crystal & symmetry & system & measured & method & remark & result \\
\hline
orthorhombic intermetallic AlNbRu$_{2}$Co$_{2}$ & Imm2, orthorhombic & - & - & PET-OMat-S (machine-learned potential) & - & lowest optical-branch frequency at the BZ center (negative for an imaginary mode) -70.72 cm^-1 \\
dolomite-type MgCdC$_{2}$O$_{6}$ & - & -4.5% strain applied along the [11$\bar{2}$0] axis & - & DFT (r2SCAN) & - & strain energy per atom 11.85 meV per atom; σ$_{uniaxial}$ (tensile > 0) -7.934 GPa \\
tetragonal intermetallic TiWMn & I4mm, tetragonal & ε$_{biax}$ = +2% in the (110) plane & - & DFT-PBEsol & - & average volume per atom 14 A^3/atom \\
cubic Y$_{3}$PbC (yttrium lead carbide) & Pm$\bar{3}$m, cubic & +1.6% (110) biaxial strain, out-of-plane dimension fixed & - & PET-MAD-S 1.6 (machine-learned potential) & - & strain energy per atom 7.268 meV per atom; mean in-plane stress σ$_{∥}$ (positive = tensile) 2.997 GPa \\
Pt5Al & Cmmm & - & - & DFT-PBEsol & doubtful: the average over energy may be far from the value at the Fermi level itself, and can even change the other way & mean density of states in a window of roughly ±0.2 eV centred on E$_{F}$ 0.817 states/eV per atom \\
tetragonal GaAl$_{4}$N$_{5}$ (gallium aluminum nitride) & I4/m, tetragonal & -1.5% strain applied along the [100] axis & - & mTASK & - & calculated direct band gap 5.827 eV \\
Na2O & Fd-3m & +2% biaxial strain in the (111) plane & unstrained Na2O (Fm-3m): volume 14.25 Å³/atom (diffraction) & DFT (LDA) & - & average volume per atom 40 A^3/atom \\
orthorhombic BaYb$_{2}$NiO$_{5}$ (barium ytterbium nickel oxide) & Immm, orthorhombic & +1.5% strain applied along the [001] axis & - & HLE17 & 4f moments left out & net magnetization 0.2 μB/atom \\